Computed values

[HSE] D022 TaPd3: formation energy = -0.58 eV/atom; vs experiment: formation enthalpy -144.4 kJ/mol (direct synthesis calorimetry at 1473 K)
[r²SCAN+D4] Lu5Ge3 (space group P63/mcm): formation energy = -0.88 eV/atom; vs experiment: formation enthalpy -745 kJ/mol (give or take 0.023, at 298 K)